Within r2SCAN, rhombohedral Pb3Sn2S3Se2 (R3m) (1 GPa) is found to have an atomic volume of 26.4 A^3/atom.
Mg2In2Br5Cl (I4/mmm) was studied in GAM, where its atomic volume equals 30.9 A^3/atom.
tetragonal La3YO4F4 (I4mm) was studied in SCAN+rVV10, where its atomic volume equals 15.2 A^3/atom.
hexagonal TaRuCo (P6_3/mmc) (9 GPa) was studied in r²SCAN+rVV10, where its atomic volume equals 13.1 A^3/atom.
Within PBEsol, hexagonal NaAgS (P-6m2) is found to have an atomic volume of 20.8 A^3/atom.
tetragonal Nb3W2 (I4/mmm) was studied in r2SCAN, where its atomic volume equals 17.0 A^3/atom.
Within optB88-vdW, cubic Pd3In (Pm-3m) (+2% axial strain in the [001] direction) is found to have an atomic volume of 16.7 A^3/atom.
Within r²SCAN+rVV10, rhombohedral Ge2S3 (R-3) (-1% axial strain in the [0001] direction) is found to have an atomic volume of 21.1 A^3/atom.
SrScF5 (P-1) was studied in PET-MAD-S 1.6 (machine-learned potential), where its atomic volume equals 15.0 A^3/atom.
Within rVV10, trigonal SnCdTe2 (P3m1) (+1.5% (0001) biaxial strain) is found to have an atomic volume of 38.6 A^3/atom.
Within r2SCAN, orthorhombic IrSn (Cmcm) is found to have an atomic volume of 19.4 A^3/atom. As measured, IrSn (P63/mmc) has a volume of 19.05 Å³/atom (diffraction).
Na4H4TeS3 (Cm) was studied in BLYP+D3, where its atomic volume equals 18.8 A^3/atom.
Within PBEsol, tetragonal RhPd5 (P4/mmm) (-2% (100) biaxial strain) is found to have an atomic volume of 14.1 A^3/atom.
rhombohedral In7PAs5Sb (R3m) was studied in PBEsol, where its atomic volume equals 28.7 A^3/atom.
tetragonal niobium subcarbide (P4_2/mnm) was studied in LDA, where its atomic volume equals 13.6 A^3/atom.
monoclinic HfZrGe2O8 (Cm) (5 GPa) was studied in optB88-vdW, where its atomic volume equals 12.2 A^3/atom.